Calculated properties

Within DD-RSH-CAM, CsBiTe2 [R-3m] is found to have a theoretical band gap of 1.56 eV.
tetragonal Fe3N2 [I4/mmm] ([100] axis strained uniaxially by -0.75%) was studied in HSE06 hybrid DFT (remark: not the ground state), where its theoretical band gap equals 0.00 eV.
CaTe [F-43m] was studied in DD-r²SCANH, where its theoretical band gap equals 4.62 eV. In the lab, CaTe (Fm-3m) shows an optical gap of 4.1 eV.
Within HISS, tetragonal GaInAsP [P-4m2] ([001] axis strained uniaxially by -0.75%) is found to have a theoretical band gap of 1.70 eV.
Ti2SiN [P63/mmc] was studied in HSE06 hybrid DFT, where its theoretical band gap equals 0.00 eV.
Within HISS, monoclinic NbPbP2O8 [C2/m] (remark: doubtful: a missing or small moment may come from starting with too little spin, or none) is found to have a theoretical band gap of 0.00 eV.
orthorhombic Cu3BaO4 [Cmmm] (+2% (010) biaxial strain) was studied in DFT (PBEsol), where its theoretical band gap equals 0.00 eV.
Within HSE06+D3(BJ), SbTe2 [C2/m] is found to have a theoretical band gap of 0.55 eV.
rhombohedral BiTaNa2O6 [R3] was studied in DD-r²SCANH, where its theoretical band gap equals 3.30 eV.
Within SCAN0, orthorhombic GaAl2Ag3Sc3Li3 [Imm2] is found to have a theoretical band gap of 0.72 eV.
Within HSE06 hybrid DFT, AlB2-type ScB2 (+1.6% (0001) biaxial strain) is found to have a theoretical band gap of 0.00 eV. As measured, unstrained ScB2 (P6/mmm) has a band gap of 0 eV (a metal, no gap).
Within SCAN, rhombohedral Al4InP3Sb2 [R3m] is found to have a theoretical band gap of 0.79 eV.
orthorhombic YNiSe [Amm2] was studied in HSE06 hybrid DFT, where its theoretical band gap equals 0.00 eV.
CuGa3As2Se2 [P-4m2] was studied in SCAN0, where its theoretical band gap equals 1.87 eV.
cubic GaRhRuHf [F-43m] (+1.5% (001) biaxial strain) was studied in HSE06 hybrid DFT, where its theoretical band gap equals 0.00 eV.
rhombohedral AgNi4 [R-3m] was studied in WC, where its theoretical band gap equals 0.00 eV.